DFT results

With r²SCAN, we obtain for Lu4Te3S4 in C2/m, #12 a strong-absorption edge at α = 10 × 10⁴ cm⁻¹ of 1.834 eV, an optical reflectance for 589 nm light of 30.10 %, a real part of the complex refractive index at 589 nm of 3.340, an extinction coefficient κ (λ = 589 nm) of 0.526, a real part of the complex refractive index at 193 nm of 1.977 and an extinction coefficient κ (λ = 193 nm) of 1.904.
Calculations on RbBe4As2P in C2/m, #12 with HSE (remark: doubtful: the result may owe much to the strain of another method's geometry) yield a theoretical electronic band gap of 0.3 eV.
With SOGGA, we obtain for the (010) surface of Ag2ZnF5 in Cmcm, #63 (10.8 Å slab) a vacuum work function of 7.1 eV.
With r²SCAN, we obtain for the neutral Rb vacancy (V_Rb) in Rb2AsOF5 in I4mm, #107 (simulation box of 36 atoms) an average displacement of first-nearest-neighbor atoms away from the defect site of 0.110 Å and a max. displacement of host atoms of 0.213 Å.
With GGA-PBEsol, we obtain for Zr4Rh4InGa3 in Imm2, #44 a vL (polycrystal) of 4.835 km s⁻¹, a polycrystalline transverse sound velocity of 2.175 km s⁻¹ and a θD from elastic constants of 284.6 K.
Calculations on HfTa2Si2 in P4/mbm with SCAN+rVV10 yield a volume of 16 Å^3/atom.
With PET-OMat-S (machine-learned potential), we obtain for SrSnS2 in P21/m a formation energy of -1.3 eV/atom.
With HSE, we obtain for the (001) surface of MnP-type NiSi in Pnma, #62 (13.8 Å slab) a vacuum work function of 4.5 eV. Experimentally, NiSi (Pnma) has a work function of 4.82 eV.
With HSE, we obtain for Cd incorporated on the In sublattice (Cd_In) in InGa2AlAs4 in Pmm2, #25 (site fraction 1/4) (remark: doubtful) a total spin moment ms of the cell of 0.500 μ_B and a maximum local spin moment of 0.128 μ_B.
With GGA-PBEsol, we obtain for Ba2TiO4 in P2_1/c, #14 a formation energy of -3.1 eV/atom. In the lab, Ba2TiO4 (P21/c) shows a formation enthalpy of -3.321 eV per atom.
With PET-OMat-S (machine-learned potential), we obtain for a neutral Sc vacancy in Y2ScCu3 in P4/mmm (24-atom cell, from the pure elements) an energy of formation of 2.4 eV.
With evGW0@r²SCAN, we obtain for a sheet of BSe in Fmm2 (1 layer) a theoretical lowest direct band-gap energy E_dir of 5.451 eV.
Calculations on P incorporated on the O sublattice (P_O) (next to 1 Nb and 2 Sc) in monoclinic wolframite ScNbO4 (site fraction 1/16) with B3PW91 yield a theoretical energy gap between occupied and unoccupied states of 1.688 eV, a total spin moment ms of the cell of 1 μ_B and a maximum local spin moment of 0.263 μ_B.
With vdW-DF, we obtain for TiTaCo2Al4 in P4mm, #99 a density of states within about 0.4 eV of the Fermi energy of 0.700 states/eV per atom.
Calculations on the (101) surface of GdPdSb2 in P4/nmm, #129 (8.0 Å slab) with HSE yield a theoretical electronic band gap of 0.0 eV.
Calculations on a neutral Fe-on-C antisite defect (Fe_C) in YScFe2CGe2 in Cm, #8 (simulation box of 28 atoms) with GGA-PBEsol yield a density of states within about 0.4 eV of the Fermi energy of 0.622 states/eV per atom.